Simulation summary

At the HSE06 hybrid DFT level, AgGaSeS (space group Cc) shows a calculated least direct gap of 1.80 eV and a calculated band gap with spin-orbit coupling of 1.78 eV. Experimentally, AgGaSeS (alloy, I-42d) has a band gap of 2.33 eV (nanostructure, UV-vis absorption edge extrapolation). At the r2SCAN meta-GGA level, Li2O3Tc (space group C2/c, No. 15) shows a volume of 8.9 Å³/atom. At the r2SCAN+U level, Cr3NiO12Y4 (space group P-1, No. 2) shows a bulk modulus of 198 GPa. At the r2SCAN+rVV10 level, Rb3PrNd2S6 (space group C2/m) shows a volume of 29.2 Å³/atom. According to r2SCAN meta-GGA, SnNbS2 (space group P63/mmc) has an interband ε2 (3 eV) of 12 and an interband ε2 (5 eV) of 14. According to r2SCAN meta-GGA, Sm-type thulium has a width of hyperbolic range of 0.08 eV and a mean interband ε2 from 800 to 2500 nm of 29. According to r2SCAN meta-GGA, DyRh2Zn20 (space group Fd-3m) has a formation energy of -0.27 eV/atom. At the r2SCAN meta-GGA level, ordered RbHg1.5Zn0.5F6 (space group R-3m, No. 166) shows a quadrupole coupling size (Zn) of 1.26 MHz and a highest NQR line (Zn) of 0.378 MHz.